DFT results

At the PBE level, SnGa3Nb3Zr2 (P6_3/mcm, no. 193) shows a formation energy of -0.25 eV per atom.
According to r2SCAN, Rh5BaGe2Sb (Cmcm, no. 63) has a formation energy of -0.60 eV per atom.
According to r²SCAN+rVV10, Sc2RbSbSe5 (P2_1/m, no. 11) has a formation energy of -1.45 eV per atom.
At the r2SCAN level, orthorhombic perovskite cesium europium bromide (Pnma, no. 62) shows a formation energy of -2.24 eV per atom.
At the r²SCAN+U level, Fe2PbSi2O8 (P-3, no. 147) shows a formation energy of -2.27 eV per atom.
According to r²SCAN+rVV10, Fr2SeBr6 (Fm-3m, no. 225) has a formation energy of -1.08 eV per atom.
At the PBE level, Tm3Pt4Al4 (Immm) shows a formation energy of -1.13 eV per atom.
According to r2SCAN, MnCuAgTe2 (Cc, no. 9) has a formation energy of -0.22 eV per atom.
At the r2SCAN level, AlCuSc (Amm2, no. 38) shows a formation energy of -0.45 eV per atom.
According to PBE, Li4MgBi2 (I212121) has a formation energy of -0.48 eV per atom.
At the r2SCAN level, Ta3Sc4N5 (P-3m1, no. 164) shows a formation energy of -1.70 eV per atom.
At the HSEsol level, Hg2SrBaO4 (C2/m, no. 12) shows a formation energy of -1.72 eV per atom.
At the PBE level, Na5Co2H13 (Amm2) shows a formation energy of -0.18 eV per atom.
At the LDA level, SnAuY (R3m, no. 160) shows a formation energy of -0.93 eV per atom.
At the r²SCAN+D4 level, mercury(II) bromide iodide (P2_1/m, no. 11) shows a formation energy of -0.43 eV per atom.
At the r2SCAN level, TaNF (C2/m, no. 12) shows a formation energy of -2.12 eV per atom.
At the HSE06 level, lithium zinc germanate (Pc, no. 7) shows a formation energy of -1.95 eV per atom.
At the HSE06 level, Mg3NF3 (Pm-3m, no. 221) shows a formation energy of -2.66 eV per atom.
At the r2SCAN level, LiB4AsS3 (Pm, no. 6) (spin-unpolarized) shows a formation energy of -0.36 eV per atom.
According to r²SCAN+rVV10, TcCaO3 (Pnma, no. 62) has a formation energy of -2.48 eV per atom.
When In3Ni2 (P-3m1) is measured, the formation enthalpy is -104 kJ/mol (at 298 K). At the PBE level, In3Ni2 (P-3m1, no. 164) shows a formation energy of -0.16 eV per atom.
According to PBE, Al3CoSc3Si2 (P-62m, no. 189) has a formation energy of -0.73 eV per atom.
At the r2SCAN level, Zr2CaBa2O7 (Cc, no. 9) shows a formation energy of -3.47 eV per atom.
At the r²SCAN+rVV10 level, CdBi2S4 (C2/m, no. 12) shows a formation energy of -0.55 eV per atom.
At the r²SCAN+rVV10 level, CsPdF3 (I4/mcm) (no spin) shows a formation energy of -2.12 eV per atom.
At the PBE level, Ni5Ti (P6/mmm, no. 191) shows a formation energy of -0.12 eV per atom.
According to PBE, cadmium uranate (Cmmm, no. 65) has a formation energy of -2.44 eV per atom.
According to r2SCAN, Ir2SrAs2 (I4/mmm, no. 139) has a formation energy of -0.70 eV per atom.
As measured, Li3AlF6 (C2/c) has a formation enthalpy of -3384 kJ/mol (298 K, NIST-JANAF thermochemical tables). At the r²SCAN+U level, trilithium hexafluoroaluminate (P-31m, no. 162) shows a formation energy of -3.44 eV per atom.
At the PBE level, HfCu3NaS4 (P-43m, no. 215) shows a formation energy of -0.80 eV per atom.
At the r²SCAN+U level, Mn3Fe2O2F8 (Pbcn) shows a formation energy of -2.63 eV per atom.
According to PBE, Co4LuP3 (P4/mmm, no. 123) has a formation energy of -0.83 eV per atom.